CrOCl, sheet, +1.6% biaxial strain in its plane
functional: HSE
largest local spin magnetic moment μ_spin: 2.940 μ_B

Pr2O3 in P-3m1
functional: LAK
largest local spin magnetic moment μ_spin: 1.836 μ_B

In₂MnO₆Ti in P6̄m2, -1% uniaxial strain along [11-20]
functional: revPBE
largest local spin magnetic moment μ_spin: 3.496 μ_B

NaCdNiF6 in P-31c
functional: r²SCAN
largest local spin magnetic moment μ_spin: 2.210 μ_B

Na₃CrF₆ (trisodium hexafluorochromate) in P2₁/c
functional: PBE+U
largest local spin magnetic moment μ_spin: 2.910 μ_B

CrLi₄O₆Ti in C2
functional: r²SCAN
largest local spin magnetic moment μ_spin: 2.000 μ_B

MnHg2Te3 in Cm
functional: HSEsol
largest local spin magnetic moment μ_spin: 4.385 μ_B

As₂MnO₆ in P3̄1m
functional: HSE
largest local spin magnetic moment μ_spin: 4.633 μ_B

CaNiCr3O8 in R-3m
functional: r²SCAN
largest local spin magnetic moment μ_spin: 2.280 μ_B

CsMnF₃ (cesium manganese trifluoride) in Pm3̄m, on the lattice of CsTiF3
functional: GGA-PBE
largest local spin magnetic moment μ_spin: 4.949 μ_B
measured: unstrained CsMnF3 (Pm-3m): ordered moment = 4.77 μB (for Mn, 10 K, neutron powder diffraction)

B₄CoLu in Pbam
functional: GGA-PBE
largest local spin magnetic moment μ_spin: 0.000 μ_B

Li₂Mn₃NiO₈ in R3̄m
functional: GGA-PBE
remark: not the ground state
largest local spin magnetic moment μ_spin: 2.452 μ_B
measured: LiNi0.5Mn1.5O4 (cation-ordered cubic spinel, P4332): ordered moment = 2.8 μB (for Mn, 5 K, neutron powder diffraction)

B₂Ir₅NiSc₂ in P4/mbm
functional: GGA-PBE
largest local spin magnetic moment μ_spin: 0.460 μ_B

Ga₃GdRu in Pm3̄m
functional: PBE+U
largest local spin magnetic moment μ_spin: 6.920 μ_B

EuGe₂PdRh in P4/nmm
functional: PBE+U
largest local spin magnetic moment μ_spin: 6.710 μ_B

Ba3V4O9 in C2
functional: r²SCAN
largest local spin magnetic moment μ_spin: 1.840 μ_B

Cr₄P₂Si₅Zr₄ in I4/mmm
functional: GGA-PBE
largest local spin magnetic moment μ_spin: 0.000 μ_B

Pb₂FeTaO₆ (lead ferrotantalate) in Fm3̄m, +1% uniaxial strain along [111]
functional: GGA-PBEsol
remark: not the ground state
largest local spin magnetic moment μ_spin: 4.003 μ_B
uniaxial stress (tension positive): 2.052 GPa
measured: unstrained Pb2FeTaO6 (alloy, R3m): ordered moment = 3.08 μB (for Fe, 10 K, neutron powder diffraction)

NaFeO₂ (sodium ferrite) in C2/m, +2.4% biaxial strain in the (100) plane, other dimensions held
functional: GGA-PBE
largest local spin magnetic moment μ_spin: 3.843 μ_B
strain-induced change in total energy: 8.323 meV atom⁻¹
mean in-plane normal stress in the tension-positive convention: 5.496 GPa
measured: unstrained NaFeO2 (β, Pna21): ordered moment = 4.2 μB (for Fe, 290 K)

Al₂O₆ScTi in R3
functional: HSEsol
largest local spin magnetic moment μ_spin: 0.685 μ_B

PaBr₄ (protactinium(IV) bromide) in I4₁/amd
functional: r²SCAN
largest local spin magnetic moment μ_spin: 0.969 μ_B

EuAu4Si2 in P42/mmc
functional: PBE+U
largest local spin magnetic moment μ_spin: 6.710 μ_B

CrFe2V2Si3 in Ibam
functional: GGA-PBE
largest local spin magnetic moment μ_spin: 1.630 μ_B

Hf₂NbO₈Ti in P4̄2m, -0.8% uniaxial strain along [001]
functional: GGA-PBE
largest local spin magnetic moment μ_spin: 0.708 μ_B
strain-induced change in total energy: 0.915 meV atom⁻¹
uniaxial stress (tension positive): -3.068 GPa

rhombohedral BFO
functional: PBEsol+U
largest local spin magnetic moment μ_spin: 4.051 μ_B
measured: ordered moment = 3.9 μB (for Fe, give or take 0.2, including the spin that spreads onto neighbouring oxygen, at 5 K, by inelastic neutron scattering, on a single crystal)

F₅LiMn₂ in Cmcm
functional: PBE+U
largest local spin magnetic moment μ_spin: 4.680 μ_B

Cl₂CuH₄O₂ in C2/m
functional: GGA-PBE
remark: not the ground state
largest local spin magnetic moment μ_spin: 0.619 μ_B

Ag₄MnO₃ in Ama2
functional: PBE+U
largest local spin magnetic moment μ_spin: 4.510 μ_B

FeNbSi in Pnma
functional: GGA-PBE
largest local spin magnetic moment μ_spin: 0.000 μ_B

Ba₂O₆OsTa in P4/mmm
functional: rSCAN
remark: doubtful
largest local spin magnetic moment μ_spin: 0.827 μ_B

Li₂Na₃O₄V in Pmn2₁
functional: r²SCAN
largest local spin magnetic moment μ_spin: 1.760 μ_B

F₆HfMn in Fm3̄m
functional: GGA-PBEsol
largest local spin magnetic moment μ_spin: 4.483 μ_B